TiSnS4 in Imma, (110) surface, 5.1 Å film; HSE06 hybrid DFT; calculated E_gap 1.79 eV
InSbTe3 in C2/m, sheet, 2 layers; PBE+D3(BJ); calculated E_gap 0.00 eV
GeSb2Se2Te2 in R3m; AM05; calculated E_gap 0.24 eV
Cs2PbCdCl6 in P4/mmm; DFT (PBEsol); calculated E_gap 1.85 eV
Ge5SSe2Te2 in Cm; HSEsol; calculated E_gap 0.50 eV
B-tantalum pentoxide in C2/c; DFT (PBEsol); calculated E_gap 3.09 eV; vs expt.: Ta2O5 (phase not stated): band gap 4.0 eV
HfSSe in P21/m, ultrathin sheet, 3-layer-thick film; HSE06@PBE; calculated E_gap 1.59 eV
Li4NF(001) surface in I41/a, film 9.8 angstroms in thickness; DFT (PBEsol); calculated E_gap 1.01 eV
Ta2WPtSi2Ge2 in Pm; r2SCAN meta-GGA; calculated E_gap 0.00 eV
In3GaTeSe3 in Cm, sheet, 2 layers; PBE+D3(BJ); calculated E_gap 1.02 eV
BaCeO3 in Pnma, (001) surface, 12.4 Å film; HSE06 hybrid DFT; calculated E_gap 4.05 eV; vs expt.: bulk BaCeO3 (Pnma): optical gap 4.1 eV (at an unstated temperature, by optical absorption spectroscopy)
Ga2AlP3(100) surface in Imm2, film 7.7 angstroms in thickness; SCAN; calculated E_gap 1.55 eV
SnSSe in P3m1, ultrathin sheet, 4-layer-thick film; HSE06 hybrid DFT; calculated E_gap 1.43 eV; vs expt.: SnSSe (alloy, P-3m1): band gap 1.59 eV (nanostructure, diffuse reflectance)
ordered AlP0.5As0.5 in P3m1; DFT-LDA; calculated E_gap 1.67 eV
WReSe4 in Cm; optB88-vdW; calculated E_gap 0.00 eV
FeCoPtNi in Cm; TPSS; calculated E_gap 0.00 eV
3R-tungsten disulfide, ultrathin sheet, 1L; DFT (PBEsol); calculated E_gap 1.92 eV; vs expt.: WS2 (R3m): optical gap 1.95 eV (film, 1 layer, 295 K, micro-photoluminescence peak)
ZrS (zirconium monosulfide) in P63/mmc; WC; calculated E_gap 0.00 eV; vs expt.: ZrS (NaCl type, Fm-3m): band gap 0 eV (a metal, no gap)
ordered In0.25Ga0.75P0.75Sb0.125As0.125 in P1; revTPSS; calculated E_gap 0.75 eV
YSc6AlN8 in Fm-3m; DFT (PBE) (remark: doubtful: the gap is so narrow that the bands may be crossed or inverted); calculated E_gap 0.14 eV
ordered W0.5Mo0.5Te2 in Cm; r²SCAN+rVV10; calculated E_gap 0.99 eV
AuBe(001) surface in P213, film 9.3 angstroms in thickness; RPBE; calculated E_gap 0.00 eV; vs expt.: bulk AuBe (P213): band gap 0 eV (a metal, no gap)
ordered HfSe0.5S1.5 in P-3m1; HSE06 hybrid DFT; calculated E_gap 1.52 eV
ordered Zn0.25Cd0.75S0.75Se0.25 in Amm2; DFT (PBE); calculated E_gap 1.01 eV
TaNb5N6 in P-62m; r²SCAN+rVV10; calculated E_gap 0.00 eV
InTe in P-6m2; HSE06@PBE; calculated E_gap 0.87 eV; vs expt.: InTe (I4/mcm): band gap 0.22 eV (polycrystal, optical absorption)
InGa3As3Sb in Cm, (010) surface, 10.4 Å film; HSE06+D3(BJ)-ATM; calculated E_gap 1.22 eV
Pt3Se5S in R3, ultrathin sheet, 1L; PBE+D3(BJ); calculated E_gap 1.41 eV
Y2GeMoS8 in I-4m2; DFT-LDA; calculated E_gap 0.65 eV
CaGe2 in P-3m1; HSE03; calculated E_gap 0.00 eV
C (carbon) in Fd-3m; PBE0; calculated E_gap 6.06 eV; vs expt.: band gap 5.45 eV (diamond, 298 K)
cubic strontium titanate; HSE06 hybrid DFT; calculated E_gap 3.28 eV; vs expt.: band gap 3.2 eV (powder, photoelectrochemical photocurrent spectrum)